Q: What does r2SCAN give for BaCaFeN2 (space group C2/m)?
A: The modulus of elasticity in shear is 25 GPa and the tensile modulus is 66 GPa.

Task: estimate the r2SCAN+rVV10 result for Ag4Zn3 (space group I4/mmm).
Answer: compression modulus 112 GPa

Q: What does an optimally tuned hybrid with spin-orbit coupling give for MgZn3Te4 (space group I-42m)?
A: The calculated electronic band gap is 2.7 eV.
In experiments on MgZn3Te4 (alloy, F-43m), the band gap is 2.4 eV (UV-vis-NIR transmittance).

Task: estimate the HSE06 with independent particles result for MgGa2GeN4 (space group Pmn21) (wavelength: 589).
Answer: absorption coefficient α at λ = 589 nm from the HSE06 band structure 0 per μm, HSE06 high-frequency dielectric constant in the independent-particle approximation 4.48 and Vd (HSE06 bands) 29.2

Q: What does r2SCAN give for the (111) face of NiGa2 (space group Fm-3m) (NM calculation)?
A: The γ_surf is 1.2 J/m^2.

Task: estimate the r2SCAN result for the (101) face of Zr3Mn2Ni4 (space group P-1).
Answer: γ_surf 2.1 J/m^2

Task: estimate the r2SCAN result for the (0001) face of CuZr4S8 (space group P3m1) (slab: large).
Answer: adsorption energy E_ads of H at the r2SCAN level 0.65 eV, OH adsorption energy (r2SCAN) 0.694 eV and E_ads(H) − E_ads(OH) (r²SCAN) -0.04 eV

Task: estimate the r2SCAN result for Ni3PtSi4 (space group P21/m).
Answer: ρ 7.89 g/cm³, energy above the convex hull of competing phases 6 meV/atom, cohesive energy of the solid 5.32 eV atom⁻¹ and total DOS at the Fermi energy 0.27 per eV per atom

Q: What does HSE06 give for Cu2CdGeTe3S (space group Cm)?
A: The calculated electronic band gap is 0.7 eV.

Task: estimate the r2SCAN+U result for UMoO5 (space group Pcca).
Answer: formation energy per atom -2.8 eV atom⁻¹

Q: What does r2SCAN give for the (110) face of Al2MoO6 (space group P42/mnm)?
A: The ionisation energy is 7.5 eV.

Q: What does r2SCAN give for Ti2WO6 (space group P-31m)?
A: The mean atomic volume is 10 Å^3/atom.

Q: What does r2SCAN give for ZrAu4 (space group I4/m)?
A: The magnetic moment is 0.0 μB per atom.

Q: What does r2SCAN+rVV10 give for K4GeSe4 (space group P-43n)?
A: The mean atomic volume is 32 Å^3/atom.

Task: estimate the r2SCAN result for the (210) face of Cd2Si2As3P (space group C2).
Answer: γ_surf 0.7 J/m^2

Q: What does r2SCAN give for Sc4Te5 (space group C2/m)?
A: The mean atomic volume is 28 Å^3/atom.

Q: What does rev-vdW-DF2 give for Ga8TiGe3Br32 (space group C2/m) (remark: the magnetic order is undecided)?
A: The maximum magnetic moment on an individual atom is 1.35 Bohr magnetons and the net magnetization is 0.02 T.

Task: estimate the r2SCAN result for Zr3Au (space group Pm-3m).
Answer: magnetic moment 0.0 μB per atom

Task: estimate the r2SCAN result for C14 ZrAl2 (space group P63/mmc).
Answer: magnetic moment 0.0 μB per atom

Q: What does HSE06 give for Ca4HfTiO8 (space group Pnnm)?
A: The calculated electronic band gap is 4.7 eV.

Task: estimate the HSE06 result for Ba3Te4O11 (space group P-1).
Answer: calculated Eg^dir 4.53 eV, calculated electronic band gap Eg with SOC included 4.51 eV, ρ 5.32 g/cm³ and energy above the convex hull of competing phases -21 meV/atom

Task: estimate the r2SCAN result for the (110) face of BaCu3Ga2 (space group Cmcm).
Answer: non-dissociative NH3 adsorption energy with the r2SCAN functional -0.67 eV

Task: estimate the r2SCAN+rVV10 result for Ba4OF6 (space group P42/nmc).
Answer: modulus of elasticity in shear 20 GPa and tensile modulus 55 GPa

Q: What does r2SCAN give for the (001) face of Ag2BeSiTe4 (space group I-42m) (remark: may be polar)?
A: The γ_surf is 0.8 J/m^2.

Task: estimate the a hydrogen-like model (on r2SCAN+rVV10's band mass) result for interstitial K in CsK2Au3Sb2 (space group R-3m) (remark: a hydrogen-like estimate).
Answer: defect donor level below the conduction band edge 0.02 eV and deepest defect level measured from the nearest band edge 0.02 eV

Q: What does r2SCAN give for K2GeAs2 (space group Ibam)?
A: The formation energy per atom is -0.5 eV atom⁻¹.

Q: What does r2SCAN give for YPd2Ge (space group Pnma)?
A: The modulus of elasticity in shear is 46 GPa and the tensile modulus is 123 GPa.

Q: What does r2SCAN+rVV10 give for InSbSe (space group P21/m)?
A: The formation energy per atom is -0.4 eV atom⁻¹.

Q: What does r2SCAN give for Cu4ZrS4 (space group I-42m)?
A: The compression modulus is 66 GPa.

Task: estimate the r2SCAN result for ZrMoN (space group P4/nmm).
Answer: mean atomic volume 13 Å^3/atom

Q: What does r2SCAN+rVV10 give for ordered Cd0.25Zn0.75Se (space group I-42m)?
A: The formation energy per atom is -0.8 eV atom⁻¹.

Task: estimate the HSE06 result for BaCaSn (space group Pnma).
Answer: calculated Eg^dir 0.69 eV, ρ 4.28 g/cm³ and energy above the convex hull of competing phases -60 meV/atom